Simulation summary

compound; symmetry; method; mean atomic volume [Å3/atom]; experimental value
rock-salt TaC; Fm-3m; GGA-PBEsol; 10.9; volume = 11.04 Å³/atom (diffraction)
Be; P63/mmc, hexagonal; optB88-vdW; 7.9; volume = 8.11 Å³/atom (diffraction)